DFT results

[DFT (r2SCAN)] YScInN3 in Imm2 (remark: doubtful: it includes the strain energy of another functional's geometry): ΔH_f = -1.32 eV per atom
[AM05] half-Heusler PtSbY: ΔH_f = -1.21 eV per atom
[DFT (r2SCAN)] β-Si3N4 in P63/m, started as P63 (remark: doubtful: it includes the strain energy of another functional's geometry): ΔH_f = -1.33 eV per atom; vs measured: formation enthalpy = -828 kJ/mol (powder, 298.15 K, fluorine combustion calorimetry)
[DFT (LDA)] Al3Ga3N4As2 in P3m1: ΔH_f = -0.68 eV per atom